When BiPTa₂O₄Te₄ in Cm is calculated with GGA-PBEsol (remark: doubtful: the gap is so narrow that the bands may be inverted), the harmonic mean of the directional hole effective masses is 0.225 m0.

When wurtzite ZnSe in P63mc is calculated with GGA-PBE, the lowest zone-center optical phonon frequency (negative if imaginary) is 52.53 cm⁻¹.

We ran PBE+D3(BJ) on Mo₃ReS₅Se₃ in Cm (-1.2% biaxial strain parallel to (100)) and found that its electronic density of states near the Fermi level (within about 0.4 eV) is 0.238 states/eV per atom, its strain energy is 3.767 meV per atom and its average in-plane normal stress (+ tensile, − compressive) is -2.711 GPa.

We ran LDA (VWN) on SnCuO₂ in P4mm and found that its electronic density of states near the Fermi level (within about 0.2 eV) is 0.434 states/eV per atom and its average electron speed at the Fermi level is 3.286 10⁵ m/s.

We ran GGA-PBEsol on alpha-AlF₃ ([1-100]–[11-20] shear strain: +1.5%) and found that its avg. NN distance rNN is 1.806 angstrom, its minimum first-shell distance around Al is 1.802 angstrom and its maximum distance from Al to its first-shell neighbors is 1.814 angstrom.

We ran LDA (VWN) on KCuTiN2 in P-4m2 and found that its calculated lowest direct bandgap is 1.287 eV.

We ran rev-vdW-DF2 on Ga₂B₂N₃As in Pmm2 and found that its volume is 14.1 A^3/atom.

We ran GGA-PBEsol on LiRhAl₂ in Fm-3m (+1% biaxial strain parallel to (001)) and found that its mass density is 5.046 g/cm³, its avg. NN distance rNN is 2.597 angstrom, its minimum first-shell distance around Rh is 2.597 angstrom, its maximum distance from Rh to its first-shell neighbors is 2.597 angstrom and its strain component in the direction normal to (001) is -1.277 %.

We ran PET-MAD-S 1.6 (machine-learned potential) on Hf₂TiNiSi₄ in Pm ([100]–[010] shear strain: +5.4%) and found that its strain energy is 13.20 meV per atom and its stress in shear is 5.005 GPa.

When TaPtS₄ in P2/m is calculated with optB88-vdW, the volume is 20.3 A^3/atom.

We ran DFT-LDA on ZrS in P4/nmm (+2% biaxial strain in the (100) plane) and found that its volume is 17.2 A^3/atom. Measurements on unstrained ZrS (P4/nmm) find a volume of 19.88 Å³/atom (diffraction).

We ran PBE+D3(BJ) on Cd₂I₃Cl in R-3m (-0.8% biaxial strain parallel to (0001)) and found that its volume is 33.2 A^3/atom.

We ran PET-OMAD-S (machine-learned potential) on cadmoselite (CdSe) (-0.8% biaxial strain parallel to (11-20)) and found that its lowest zone-center optical phonon frequency (negative if imaginary) is 30.87 cm⁻¹.

We ran revTPSS on cubic perovskite PbTiO₃ and found that its calculated lowest direct bandgap is 1.654 eV.

When BaPb in Cmcm is calculated with GGA-PBEsol, the E_f is -0.62 eV/atom. Measurements on BaPb (Cmcm) find a formation enthalpy of -36 kcal/mol (298 K).

We ran WC on high quartz (SiO₂) (remark: doubtful: it includes the strain energy of another functional's geometry) and found that its total-energy difference E − E_Cc is 10.43 meV per atom.